Gd2CI in P63/mmc | r2SCAN, at 300 K with vibrations | vibrationally corrected r²SCAN volume at 300 K: 23.91 Å3/atom
cubic gallium chromium telluride GaCr$_{4}$Te$_{8}$ in F-43m | r2SCAN, at 300 K with vibrations | vibrationally corrected r²SCAN volume at 300 K: 28.14 Å3/atom
orthorhombic RhSi (rhodium silicide) in Pnma | r2SCAN, at 300 K with vibrations | vibrationally corrected r²SCAN volume at 300 K: 13.79 Å3/atom; vs lab value: RhSi (P21/c): volume = 13.04 Å³/atom (diffraction)
Sc3GaC in Pm-3m | r2SCAN, at 300 K with vibrations | vibrationally corrected r²SCAN volume at 300 K: 17.99 Å3/atom